LiCuAl$_2$ (Fm$\bar{3}$m) (in the unit cell of LiPdAl$_2$) was studied in PET-OMAD-S (machine-learned potential) (remark: without LO-TO splitting), where its top zone-centre optical mode equals 399 cm^-1.
Within GGA-PBE, WFe$_2$B$_3$ (Cmcm) is found to have a crystal density of 10.27 g cm⁻³, an average nearest-neighbor distance ⟨d$_{NN}$⟩ of 1.962 angstrom, a cell length a of 3.113 angstrom, a cell parameter along the b axis of 7.816 angstrom and a unit-cell parameter c of 8.721 angstrom.
Within WC, GaAlN$_2$ (Pmn2$_1$) (uniaxial strain ε = -2.4% along [100]) is found to have a calculated bandgap of 2.7 eV.
Mg2ZnO3 (C2/m) (-1% biaxial strain in the (001) plane) was studied in GGA-PBEsol, where its effective mass of electrons equals 0.30 m0.
Within rigid-ion Morse (force field), BaSrZr$_2$O$_6$ (P4/mmm) (P = 3 GPa) is found to have a volume of 14 Å³/atom.
FeTeSe (Pmn2$_1$) was studied in PET-OMat-S (machine-learned potential) (remark: without LO-TO splitting), where its top zone-centre optical mode equals 275 cm^-1.
Within HSE06@PBE, InGa$_3$Al$_2$N$_6$ (Cm) (under biaxial strain of -1.5% in the (001) plane) is found to have a calculated lowest direct bandgap of 2.832 eV.
ZnCdCuO$_3$ (P4mm) was studied in r2SCAN+rVV10, where its volume equals 13 Å³/atom.
Within GGA-PBE, Gd$_3$SnC (Pm$\bar{3}$m) (remark: doubtful) is found to have a density of states within about 0.2 eV of the Fermi energy of 0.541 states/eV per atom and a spin polarization P close to the Fermi level of -11.54 %.
GeSb$_2$S$_2$Te$_2$ (Imm2) was studied in PET-OMat-S (machine-learned potential), where its enthalpy of formation equals -0.1 eV per atom.
Pb$_3$C$_2$Ge (Cm) was studied in GGA-PBEsol, where its crystal density equals 8.945 g cm⁻³, its average nearest-neighbor distance ⟨d$_{NN}$⟩ equals 2.373 angstrom, its cell length a equals 17.45 angstrom, its cell parameter along the b axis equals 3.874 angstrom, its unit-cell parameter c equals 8.078 angstrom and its β (conventional cell) equals 102.4 degrees.
Co$_2$Ni$_3$Si$_{10}$ (C2/m) (under biaxial strain of -1% in the (001) plane) was studied in GGA-PBE, where its density of states within about 0.4 eV of the Fermi energy equals 0.178 states/eV per atom, its energy difference ΔE with respect to the unstrained lattice equals 2.176 meV per atom and its average of the two in-plane principal stresses (tension taken as positive) equals -2.780 GPa.
Within GGA-PBEsol, ferroelectric NaNO$_2$ (+4.5% [001]/[100] shear strain) is found to have a lowest zone-center optical phonon frequency (negative if imaginary) of 129.0 cm^-1, a one-third of the trace of the high-frequency dielectric tensor of 2.281 and a zero-frequency electronic refractive index (directional average) of 1.510. As measured, unstrained NaNO2 (Imm2) has a refractive index of 1.405 (single crystal, at 1014 nm, middle principal value).
CdI2-type HfSe$_2$ (uniaxial strain ε = -0.5% along [11$\bar{2}$0]) was studied in r2SCAN+rVV10, where its calculated lowest direct bandgap equals 1.732 eV. In the lab, unstrained HfSe2 (1T, P-3m1) shows a smallest direct gap of 2.02 eV (reflectivity).
Within SCAN, TiHf$_2$NbO$_8$ (P2) (remark: doubtful: it includes the strain energy of another functional's geometry) is found to have an enthalpy of formation of -3.5 eV per atom.
CuMnP (P4/nmm) (uniaxial strain ε = +2.4% along [100]) was studied in r2SCAN meta-GGA, where its density of states within about 0.2 eV of the Fermi energy equals 0.163 states/eV per atom and its maximum site-projected spin moment equals 3.544 μB.
IrCo$_2$NiGe$_4$ (P4/mmm) was studied in PET-OMat-S (machine-learned potential), where its bulk modulus B equals 140 GPa.
rhombohedral Al$_4$C$_3$ (under biaxial strain of +2.4% in the (11$\bar{2}$0) plane) was studied in WC, where its direction-averaged hole mass m$_h$ (harmonic mean) equals 0.644 m0.
Cu$_2$NF (P$\bar{4}$m2) (under biaxial strain of +3% in the (001) plane) was studied in GGA-PBEsol, where its density of states within about 0.2 eV of the Fermi energy equals 0.360 states/eV per atom and its average band velocity magnitude at E$_F$ equals 3.364 10⁵ m/s.
Within GGA-PBEsol, Mn3GaN (Pm-3m) (+0.5% biaxial strain in the (001) plane) is found to have a density of states within about 0.2 eV of the Fermi energy of 0.721 states/eV per atom, a spin polarization P close to the Fermi level of -30.36 % and a maximum site-projected spin moment of 0.989 μB. Experimentally, unstrained Mn3GaN (cubic, Pm-3m) has an ordered moment of 2.34 μB (for Mn, 4.2 K).
ZrTiSi2 (P21/m) was studied in PET-OMat-S (machine-learned potential), where its bulk modulus B equals 141 GPa.
Within GGA-PBEsol, Cs$_2$LiGaCl$_6$ (R$\bar{3}$m) is found to have a direction-averaged hole mass m$_h$ (harmonic mean) of 1.594 m0.
Within GGA-PBE, LiAgP$_2$S$_6$ (C2) ((010) in-plane biaxial strain of -1.5%, no out-of-plane cell relaxation) is found to have an effective mass of electrons of 1.34 m0.
Mo$_2$S$_3$Te (P3m1) (uniaxial strain ε = +0.75% along [0001]) was studied in PBE+D3(BJ), where its cell length a equals 3.229 angstrom, its unit-cell parameter c equals 12.55 angstrom, its crystal density equals 6.090 g cm⁻³, its average nearest-neighbor distance ⟨d$_{NN}$⟩ equals 2.459 angstrom, its minimum distance from S to its nearest neighbors equals 2.397 angstrom and its distance from sulfur to the furthest atom in its first coordination sphere equals 2.420 angstrom.